Nb3C2 (P4/mbm) / DFT-PBEsol / ΔH$_f$ -0.27 eV/atom
EuCuAs (P-62m) / BEEF-vdW / DOS within ~0.2 eV of E$_F$ 0.970 states/eV per atom / spin polarization P close to the Fermi level 95.94 % / maximum spin magnetic moment on a single atom 6.585 Bohr magnetons [measured: EuCuAs (P63/mmc): ordered moment = 6.95 μB (for Eu, at 1.5 K, by neutron diffraction, on a powder)]
Y$_3$Co$_2$Sn$_4$ (No. 174) / DFT-r2SCAN / DOS within ~0.2 eV of E$_F$ 0.292 states/eV per atom
LaMnSiN (No. 129), FM ordering / RPA@PBEsol (remark: doubtful: it includes the strain energy of another functional's geometry) / ΔH$_f$ -0.92 eV/atom
BaPb2Ta2O8 (R3m) / DFT-PBEsol / directionally averaged hole effective mass (harmonic mean) 1.124 m_0
WMoIrCu (No. 25) / PET-OMat-S (machine-learned potential) / K$_0$ 257 GPa
CsCr$_5$S$_8$ (No. 12), under 0.5 GPa pressure / DFT-r2SCAN / magnetization M 1.07 Bohr magnetons per atom
Fe2Ru9Cu (P4/mmm), -1.5% biaxial strain in the (001) plane / MACE-MPA-0 (machine-learned potential) / strain energy per atom 7.529 meV/atom / avg. in-plane stress (+ = tension) -6.246 GPa
MgHg$_2$ZnTe$_4$ (No. 115), ε_[001] = -0.5%, uniaxial / CHGNet 0.3.0 (machine-learned potential) / average volume per atom 34.2 Å^3/atom
SnHfMoS$_6$ (No. 156) / optB86b-vdW / DOS within ~0.2 eV of E$_F$ 0.212 states/eV per atom
FeNbGe2 (Pmmn), spins up-up-down-down / DFT-r2SCAN / magnetization M 0.00 Bohr magnetons per atom
Mg$_3$FeO$_4$ (No. 65) / PET-OMat-S (machine-learned potential) (remark: not the ground state) / Θ$_D$ (elastic) 707.1 K
TaP (Cmcm) / DFT-r2SCAN / DOS within ~0.2 eV of E$_F$ 0.390 states/eV per atom / Fermi velocity averaged over the Fermi surface 5.602 10⁵ m/s
HfNb$_5$AlN$_7$ (No. 107) / DFT-r2SCAN / ΔH$_f$ -1.32 eV/atom
FeAs3O7 (C2221) / DFT-r2SCAN (remark: not the ground state; doubtful: it relaxed to a cell whose proportions differ from the given one's by over 8%) / magnetization M 0.45 Bohr magnetons per atom
In$_2$SiO$_5$ (No. 62) / DFT-r2SCAN / calculated minimum direct band gap 2.952 eV